DFT results

formula & symmetry & system & theory & remark & result & experiment \\
\hline
Y2MgAl & P4/mmm, #123 & - & PBEsol & - & atomic volume 24.5 Å³ per atom & - \\
Mo3Au & Pm-3n & - & PBEsol & - & bulk modulus B_0 266 GPa & - \\
chalcopyrite CuBS2 & - & -1.6% (100) biaxial strain & vdW-DF-cx & - & theoretical band gap E_g 1.63 eV & unstrained CuBS2 (I-42d): band gap = 3.61 eV (powder, UV-Vis diffuse reflectance) \\
Ba2SrRhSe6 & Fm-3m, #225 & - & PBEsol & - & atomic volume 28.6 Å³ per atom & - \\
Li2ZnSnS4 & Pc, #7 & - & PBEsol & - & electron band mass 0.36 mₑ & - \\
1T-VTe2 & P-3m1, #164 & uniaxial strain ε = -0.5% along [0001] & rev-vdW-DF2+SOC & - & N(E) within ~0.2 eV of E_F 0.756 states/eV per atom; largest local spin magnetic moment μ_spin 0.815 Bohr magnetons; maximum absolute m_orb over all atomic sites 0.011 Bohr magnetons & - \\
Ga4Si3GeO14 & R-3m, #166 & - & mBJ & - & harmonic mean of the directional hole effective masses 1.808 mₑ & - \\
Cs6OS2 & P-3m1, #164 & under 0.5 GPa pressure & HSE06 & - & theoretical minimum direct band gap 3.246 eV; median optical excitation energy 7.257 eV & - \\
NbRhCoCu & F-43m, #216 & - & PBEsol+SOC & - & N(E) within ~0.2 eV of E_F 0.337 states/eV per atom & - \\
Y5Ge3 & P63/mcm & at 3 GPa & AM05 & - & theoretical band gap E_g 0.00 eV & Y5Ge3 (P63/mcm) at ambient pressure: band gap = 0 eV (metallic, no gap) \\
Sr2Al2O5 & Immm, #71 & - & rigid-ion Morse (force field) & doubtful: it relaxed to a cell whose proportions differ from the given one's by over 8% & atomic volume 19.3 Å³ per atom & - \\
InGeBi & Cm, #8 & - & OFR2 & - & N(E) within ~0.2 eV of E_F 0.428 states/eV per atom & - \\
SrSnSb2O8 & C2/m, #12 & - & HSE06 & - & ΔH_f -1.64 eV/atom & - \\
Ga4SiC4 & P63mc, #186 & +1.5% (0001) biaxial strain & r²SCAN & - & atomic volume 12.2 Å³ per atom & - \\
HfZr2SSe5 & P3m1, #156 & - & HSE12 & - & theoretical band gap E_g 1.28 eV & - \\
Ti4PbSn & P-6m2 & - & PBEsol & - & N(E) within ~0.2 eV of E_F 0.700 states/eV per atom & - \\
In5SnBi2AsTe & P1, #1 & - & PBEsol & - & ΔH_f -0.05 eV/atom & - \\
NiAg2Mn2O6 & R3 & at 2 GPa & SevenNet-0 (machine-learned potential) & - & atomic volume 11.8 Å³ per atom & - \\
Tl4CdHgSi2Se8 & P-42m, #111 & - & LDA & - & harmonic mean of the directional hole effective masses 0.719 mₑ & - \\
C6Al2Cl10N2S4 & P-1, #2 & - & HSE06+D3 & - & theoretical minimum direct band gap 1.514 eV & - \\
Hf4CuAl & P4/mmm, #123 & constrained to the Ti4CuAl lattice & LDA & - & N(E) within ~0.2 eV of E_F 0.667 states/eV per atom & - \\
Li10SiP2Se12 & P42mc & - & PBEsol & - & harmonic mean of the directional hole effective masses 1.747 mₑ & - \\
Hf3ZrS5Te3 & P3m1, #156 & - & r2SCAN+rVV10 & - & atomic volume 25.4 Å³ per atom & - \\
Mn3As & Cmcm, #63 & - & PBEsol & not the ground state & N(E) within ~0.2 eV of E_F 0.854 states/eV per atom; spin polarization near E_F 19.79 %; largest local spin magnetic moment μ_spin 2.867 Bohr magnetons & - \\